[HSE06] tetragonal TaW₄Cr₄ (I4/mmm, No. 139), at p = 9 GPa: V/N = 13.7 A^3/atom
[SevenNet-0 (machine-learned potential)] rhombohedral Pt₃CuAl₃ (R3m, No. 160): lowest zone-centre optic mode frequency (negative when imaginary) = 30.85 1/cm
[r2SCAN] Al8C2S7O (Cm), +0.75% biaxial strain in the (010) plane: E_strained − E_unstrained = 0.715 meV atom⁻¹, direction-averaged in-plane stress σ_ip (positive for tension) = 0.878 GPa
[r2SCAN+D3(BJ)-ATM] monoclinic ordered Mg₀.₂₅Zn₀.₇₅Se (Cc, No. 9): CBM effective mass = 0.15 m_0
[EAM (force field)] Co2CuAl3 (P3m1): bulk elastic modulus = 81 GPa
[SevenNet-0 (machine-learned potential)] orthorhombic Zr₂Nb₄FeAs₂ (Amm2, No. 38): ΔH_f = -0.42 eV per atom
[PBEsol] La2AgAuGa4 (Amm2): V/N = 20.4 A^3/atom
[PBEsol] trigonal Zr₆Ge₂N (P-31m, No. 162): electronic DOS in a window of about ±0.2 eV centered on the Fermi energy = 0.788 states/eV per atom, modulus of rigidity (Hill average) = 25.58 GPa, VRH-averaged elastic modulus E = 70.90 GPa, elastic constant C11 = 169.7 GPa, elastic constant C12 = 65.02 GPa, elastic constant C13 = 69.41 GPa
[MACE-MPA-0 (machine-learned potential)] orthorhombic Ba₂Au₃P₃ (Immm, No. 71): lowest zone-centre optic mode frequency (negative when imaginary) = -47.28 1/cm
[HSE06] spinel Si₃N₄, -1.6% [110] uniaxial strain: calculated E_g = 4.62 eV [experimental value: unstrained Si3N4 (γ, spinel, Fd-3m): band gap 5.05 eV]
[MACE-MPA-0 (machine-learned potential)] Mg2Ti2Ir2InAl (P-4m2), +1% biaxial strain in the (001) plane: V/N = 16.1 A^3/atom
[MACE-MPA-0 (machine-learned potential)] rhombohedral CrFe₃ (R-3m, No. 166) (remark: without LO-TO splitting): highest optical phonon frequency at Γ = 240 1/cm
[SevenNet-l3i5 (machine-learned potential)] cubic IrZn₇ (Fm-3m, No. 225) (remark: without LO-TO splitting): highest optical phonon frequency at Γ = 185 1/cm
[r2SCAN] tetragonal BaCaCuZn₄Ge₃ (P-4m2, No. 115), (001)-plane biaxial strain: -3%: a = 4.147 Å, length of lattice vector c = 22.18 Å, calculated density = 6.270 g/cm3, mean nearest-neighbor separation = 2.645 Å, min. Zn–1NN distance = 2.449 Å, first-shell Zn bond distance (max.) = 2.849 Å
[DD-RSH-CAM] orthorhombic B₆NP₅ (Pmm2, No. 25), +3% biaxial strain parallel to (001), zero out-of-plane strain: calculated E_g = 1.62 eV
[TPSS] HfZrMoSe6 (R3): magnetic moment = 0.22 μB/atom
[PBEsol] Zr2Ir2SnAl (P-6m2): V/N = 17.3 A^3/atom
[PBEsol] tetragonal CsHI₂ (I4/mcm, No. 140), -0.5% [100] uniaxial strain: calculated E_g = 3.76 eV
[PBEsol] ZnAl2SnN4 (Pm), Pm order with 62% unlike pairs: V/N = 11.9 A^3/atom
[r2SCAN] tetragonal PbGeAs₂ (I-42d, No. 122), at p = 4 GPa: relative change in volume ΔV/V_0 = -8.785 %
[r2SCAN] pyrochlore Lu₂V₂O₇ (Fd-3m, No. 227), at p = 6 GPa: magnetic moment = 0.18 μB/atom [experimental value: Lu2V2O7 (Fd-3m): net moment 0.176 μB/atom (at 5 K, by magnetisation measurements, on a polycrystal)]
[HSE06] zinc blende ZnSe (F-43m, No. 216): V/N = 23.1 A^3/atom [experimental value: volume 22.55 Å³/atom (diffraction)]
[LDA] orthorhombic Sr₂P₂O₅ (Immm, No. 71): calculated E_g = 0.25 eV
[TM] trigonal Ga₂Bi₂Se₅ (P-3m1, No. 164): calculated E_g = 0.00 eV